Calculated properties

Task: estimate the AM05 result for LiPt2CuO6 (space group R32, #155).
Answer: magnetic moment 0.00 μB per atom

Task: estimate the DFT (PBE) result for calcium sulfate (space group F-43m, #216) (+2% uniaxial deformation along [111], cell otherwise fixed).
Answer: mean distance to the nearest neighbour 1.610 Å, shortest distance from O to its first shell of neighbours 1.486 Å and longest distance from O to its first shell of neighbours 1.487 Å

Q: What does MACE-MPA-0 (machine-learned potential) give for LuGaO3 (space group C2/m, #12)?
A: The volume is 13.1 Å³ per atom.

Q: What does DFT (PBE) give for β-germanium nitride (-1.6% [0001] uniaxial strain) (remark: without LO-TO splitting)?
A: The highest zone-center phonon is 880 cm⁻¹.
In the lab, unstrained Ge3N4 (Fd-3m) shows a highest zone-centre phonon of 854 cm⁻¹ (polycrystal, Raman).

Task: estimate the r2SCAN meta-GGA result for OsFe3B4 (space group Pm, #6).
Answer: magnetic moment 0.75 μB per atom

Q: What does PBE+D3 give for Ca4SbB3O10 (space group Cm)?
A: The formation energy is -2.66 eV per atom.

Q: What does PBE0@PBE give for LuZn3PAs2 (space group P-6m2)?
A: The calculated band gap is 2.24 eV.

Q: What does RPBE give for GaB2Sb3 (space group P3m1, #156)?
A: The density of states within about 0.2 eV of the Fermi level is 0.057 states/eV per atom.

Task: estimate the DFT (PBEsol) result for Rb2SnBrClI4 (space group I4mm, #107) (remark: doubtful: the gap is so narrow that the bands may be inverted).
Answer: hole mass (harmonic mean over directions) 0.731 m_e

Task: estimate the revPBE result for MgRhP2 (space group R3m, #160) (remark: doubtful: it includes the strain energy of another functional's geometry).
Answer: formation energy -0.16 eV per atom

Q: What does SevenNet-0+D3(BJ) (machine-learned potential) give for 3R-gallium selenide (-2% equibiaxial strain in (0001)) (remark: without LO-TO splitting)?
A: The highest zone-center phonon is 298 cm⁻¹.
In the lab, unstrained GaSe (γ, R3m) shows a highest zone-centre phonon of 307.4 cm⁻¹ (single crystal, 298 K, A1 mode, Raman scattering).

Task: estimate the DFT (PBEsol) result for a sheet of In6Se5S (+2.4% biaxial strain in its plane).
Answer: electron affinity 4.69 eV

Q: What does GFN1-xTB (tight binding) give for HfTi3C3N (space group R3m, #160) (-0.5% equibiaxial strain in (0001))?
A: The energy relative to the unstrained cell is 0.535 meV/atom and the mean in-plane stress, positive in tension is -2.311 GPa.

Q: What does MACE-MPA-0 (machine-learned potential) give for ScSn2TaO6 (space group Amm2, #38) (remark: without LO-TO splitting)?
A: The highest zone-center phonon is 667 cm⁻¹.

Task: estimate the DFT (PBEsol) result for Co3PtNiSi5 (space group P4mm, #99).
Answer: magnetic moment 0.15 μB per atom

Q: What does r2SCAN meta-GGA give for silver (space group R-3m, #166)?
A: The density of states within about 0.2 eV of the Fermi level is 0.265 states/eV per atom and the mean Fermi velocity is 14.01 10⁵ m/s.

Q: What does SevenNet-0 (machine-learned potential) give for TiTaAl2 (space group Pmmm, #47) (remark: without LO-TO splitting)?
A: The highest zone-center phonon is 299 cm⁻¹.

Task: estimate the DFT (PBE) result for zinc-blende indium phosphide (space group F-43m, #216).
Answer: Poisson's ratio (Hill average) 0.273, Vickers hardness (empirical estimate) 4.794 GPa, longitudinal speed of sound in a polycrystal 4.745 km/s, transverse speed of sound in a polycrystal 2.652 km/s and elastic Debye temperature 293.7 K
Measurements on it find a Poisson's ratio of 0.369 (zincblende, single crystal, 300 K, stress and transverse strain within {111} plane, from measured elastic constants, ultrasonic wave velocities), a microindentation hardness of 4.1 GPa, a longitudinal speed of sound of 5.16 km/s, a transverse speed of sound of 3.08 km/s and a Debye temperature of 321 K.

Q: What does r2SCAN+rVV10 give for Ni2As2S3Se3 (space group R3, #146) (lattice fixed to that of Ni2P2S3Se3)?
A: The mean distance to the nearest neighbour is 2.365 Å and the mean distance from the As site to its 4 nearest neighbours is 2.575 Å.

Task: estimate the DFT-LDA result for Al4TeSe2S (space group R3m).
Answer: electron effective mass 0.42 electron masses

Q: What does DFT (PBEsol) give for Tl2ClI (space group Amm2, #38)?
A: The mean electronic relative permittivity is 6.483 and the long-wavelength refractive index (mean over directions) is 2.546.

Task: estimate the DFT (PBEsol) result for ScNaSn (space group F-43m, #216).
Answer: lowest optical phonon at the zone centre (negative if imaginary) 112.4 cm⁻¹

Task: estimate the r2SCAN+rVV10 result for W2SeTe3 (space group P-3m1) (P-3m1 order with 20% unlike pairs).
Answer: electron effective mass 0.50 electron masses

Task: estimate the MACE-MPA-0 (machine-learned potential) result for titanium orthosilicate (space group F-43m, #216).
Answer: shear modulus (Hill average) 26.73 GPa, Young's modulus (Hill average) 73.93 GPa, elastic constant C11 127.2 GPa, elastic constant C12 94.16 GPa, elastic constant C44 36.91 GPa and Poisson's ratio (Hill average) 0.383